| Crystal | Case | Functional | Theoretical band gap [eV] | measured |
|---|---|---|---|---|
| double perovskite barium yttrium niobate | (001)-plane biaxial strain: +2.4% | GW (G0W0@PBEsol) | 4.3 | unstrained Ba2YNbO6 (Fm-3m): band gap 3.8 eV (powder, diffuse reflectance) |